First-principles data

HSE06, with the vacuum from r2SCAN+rVV10 gives the (001) surface of thorium nitride bromide (No. 129) a HSE06 ionisation potential (IP) of 6.62 eV. HSE06, with the vacuum from r2SCAN+rVV10 gives the (010) surface of aluminum antimonate (No. 65) a HSE06 ionisation potential (IP) of 9.03 eV and a HSE06 electron affinity of the most stable surface of 5.56 eV. HSE06, with the vacuum from r2SCAN+rVV10 gives the (010) surface of HgS2O7 (C2/c) a HSE06 ionisation potential (IP) of 10.02 eV and a HSE06 electron affinity of the most stable surface of 6.00 eV. HSE06, with the vacuum from r2SCAN+rVV10 predicts that the (112) surface of HgGa₂SeS₃ (No. 1) has a HSE06 ionisation potential (IP) of 6.99 eV and a HSE06 electron affinity of the most stable surface of 4.48 eV. HSE06, with the vacuum from r2SCAN+rVV10 predicts that the (100) surface of Sc₅Sn₄O₈F₇ (No. 12) has a HSE06 ionisation potential (IP) of 5.23 eV and an E_vac − E_C (HSE06) of 2.58 eV. HSE06, with the vacuum from r2SCAN+rVV10 predicts that the (001) surface of tetragonal bismuthyl chloride (No. 129) has a HSE06 ionisation potential (IP) of 8.05 eV and a HSE06 electron affinity of the most stable surface of 4.44 eV. HSE06, with the vacuum from r2SCAN+rVV10 gives the (01-12) surface of zinc nickel fluoride ZnNiF₆ (No. 148) a HSE06 ionisation potential (IP) of 11.62 eV and an E_vac − E_C (HSE06) of 7.91 eV. HSE06, with the vacuum from r2SCAN+rVV10 gives the (010) surface of TlBiO2(NO3)2 (P2/c) a HSE06 ionisation potential (IP) of 9.06 eV and an E_vac − E_C (HSE06) of 6.31 eV. HSE06, with the vacuum from r2SCAN+rVV10 predicts that the (001) surface of lithium palladium chloride Li₂PdCl₆ (No. 2) has a HSE06 ionisation potential (IP) of 8.75 eV and a HSE06 electron affinity of the most stable surface of 6.15 eV. HSE06, with the vacuum from r2SCAN+rVV10 predicts that the (001) surface of niobium dioxide chloride (No. 11) has a HSE06 ionisation potential (IP) of 9.14 eV and a HSE06 electron affinity of the most stable surface of 5.19 eV. HSE06, with the vacuum from r2SCAN+rVV10 predicts that the (100) surface of scandium oxyiodide (No. 12) has a HSE06 ionisation potential (IP) of 6.35 eV and a HSE06 electron affinity of the most stable surface of 3.26 eV. HSE06, with the vacuum from r2SCAN+rVV10 predicts that the (001) surface of ottemannite Sn2S3 (Pnma) has a HSE06 ionisation potential (IP) of 5.37 eV and a HSE06 electron affinity of the most stable surface of 4.34 eV. In experiments on Sn2S3 (Pnma), the ionisation energy is 4.66 eV (single crystal, XPS valence band edge and secondary electron cutoff) and the electron affinity is 3.56 eV (single crystal, 300 K, XPS and IPES). HSE06, with the vacuum from r2SCAN+rVV10 gives the (10-1) surface of BiHg₄S₂Cl₅ (No. 4) a HSE06 ionisation potential (IP) of 7.06 eV and a HSE06 electron affinity of the most stable surface of 3.75 eV. HSE06, with the vacuum from r2SCAN+rVV10 predicts that the (001) surface of yttrium oxybromide (No. 129) has a HSE06 ionisation potential (IP) of 7.86 eV and an E_vac − E_C (HSE06) of 2.22 eV. HSE06, with the vacuum from r2SCAN+rVV10 gives the (11-20) surface of rubidium hexafluoroantimonate (No. 148) a HSE06 ionisation potential (IP) of 11.53 eV and a HSE06 electron affinity of the most stable surface of 3.76 eV. HSE06, with the vacuum from r2SCAN+rVV10 gives the (100) surface of TlNbOCl₄ (No. 5) a HSE06 ionisation potential (IP) of 7.90 eV and a HSE06 electron affinity of the most stable surface of 5.29 eV.